[the study of doping limits (r2SCAN+rVV10, against HSE06's band edges)] CuBe2GaTe4 (I-42m): n-type doping limit below the CBM = 0.74 eV, p-type Fermi-level pinning energy above the valence-band maximum = -0.02 eV, doping limit (lesser of n-type and p-type) = -0.02 eV
[r²SCAN] MgPd5Se (P4/mmm): bulk modulus B0 = 141 GPa
[band alignment in G0W0 (on r2SCAN's bands)] rhombohedral Ba2MgB6O12(01-15) surface (#148): E_vac − E_VBM (G0W0, lowest-energy surface) = 8.77 eV, E_vac − E_CBM (G0W0, most stable face) = 0.10 eV
[r²SCAN] orthorhombic Zr3AlC (#63): elongation of the Wulff polyhedron = 1.07, Wulff shape flatness = 1.12, dominant facet family's share of the equilibrium crystal shape (ECS) area = 27.6 %, area-weighted mean surface energy from the Wulff construction = 1.96 J/m^2, formation energy at a particle size of 5 nm = -0.397 eV per atom, Wadell sphericity of the Wulff polyhedron = 0.94
[r²SCAN] Zn2Al3CrO8 (R-3m), neutral O vacancy, O-rich: ΔEf = 5.84 eV
[r²SCAN] cubic SmBi3O6 (#206): mean atomic volume = 16.9 Å3/atom
[r²SCAN] tetragonal FeNi4Pt4(211) surface (#139): work function = 4.74 eV
[r²SCAN] cubic ZrCu2Cd (#225): formation enthalpy = -0.18 eV per atom
[r²SCAN] tetragonal YFe2B2(103) surface (#139): specific surface energy = 2.00 J/m^2
[HSE06] tetragonal Bi2PdO4 (#130): calculated band gap = 1.46 eV
[r2SCAN with spin-orbit coupling] CaAl2Si2-type BaCd2As2 (P-3m1), temperature: 300, doping: 20: n-type conductivity mass at room temperature and a doping level of 10²⁰ cm⁻³ = 0.19 m_e, n-type PF_max (300 K, τ = 10 fs) = 6.8 μW/(cm K²), peak thermoelectric power factor (PF) for electrons along the most favorable axis at room temperature with a constant relaxation time of 10 fs = 10.1 μW/(cm K²), transport effective mass of holes for p = 10²⁰ cm⁻³ at room temperature = 0.49 m_e, peak thermoelectric power factor (PF) for holes at room temperature with a constant relaxation time of 10 fs = 5.1 μW/(cm K²), maximum p-type power factor along the best axis at room temperature (τ = 10 fs) = 5.3 μW/(cm K²)
[r²SCAN] orthorhombic ZnPdP2O7 (#74): elastic shear modulus = 47 GPa, modulus of elasticity = 123 GPa
[band alignment in G0W0 (on r2SCAN's bands)] Be2PbSiP4 (I-4), (001) surface (remark: about 0.4 eV more on a face of like energy): G₀W₀ ionisation potential (IP) = 4.84 eV, E_vac − E_CBM (G0W0, most stable face) = 4.04 eV
[r2SCAN+rVV10] rhombohedral SnGeO3 (#148): bulk modulus B0 = 48 GPa
[HSE06] Ca3Ga4O9 (P-1): mean atomic volume = 13.9 Å3/atom [lab value: Ca3Ga4O9 (Cmm2): volume = 13.39 Å³/atom (diffraction)]
[HSE06] AgAsSe (Pnma): calculated band gap = 0.05 eV
[r²SCAN] cubic ScZr3Co2 (#227): elastic shear modulus = 29 GPa, modulus of elasticity = 79 GPa
[r²SCAN] orthorhombic Ba2CdAs2(011) surface (#36): specific surface energy = 0.59 J/m^2
[the study of a defect in DD-RSH-CAM (with r2SCAN+rVV10's lattice and size correction)] cubic Mg3ZnSe4 (#215), Zn on the Se site (Zn_Se): DD-RSH-CAM donor transition level below the conduction band minimum = 1.14 eV, DD-RSH-CAM acceptor ionisation energy of the defect, measured from the valence band edge = 3.84 eV, DD-RSH-CAM depth of the defect's deepest level from the nearer band edge = 1.50 eV
[r2SCAN+rVV10] tetragonal AgCuZnSnTe4(100) surface (#82): specific surface energy = 0.61 J/m^2
[r²SCAN] hexagonal AlHf4N3 (#194), neutral vacant N site (Va_N): M_tot(with vacancy) − M_tot(pristine) = 0.00 μ_B
[r2SCAN, against HSE06's band edges] triclinic Nb2MoO8 (#1), vanadium substituting for Mo: donor ionization energy ΔED from the conduction band edge = 2.23 eV, energy of the defect's acceptor level (E_VBM = 0) = 1.07 eV, energy separation between the deepest defect level and the nearest band edge = 1.07 eV, defect-related photoluminescence (PL) peak energy = 1.64 eV, classical carrier capture barrier ΔEb = 0.69 eV
[r2SCAN+rVV10] tetragonal PtCd2In (#136): net magnetization = 0.00 μB/atom
[r²SCAN] orthorhombic CoGaGe2 (#63): ρ = 7.65 g/cm³, energy relative to competing phases = 167 meV/atom, cohesive energy = 3.77 eV per atom, DOS at the Fermi level = 0.32 per eV per atom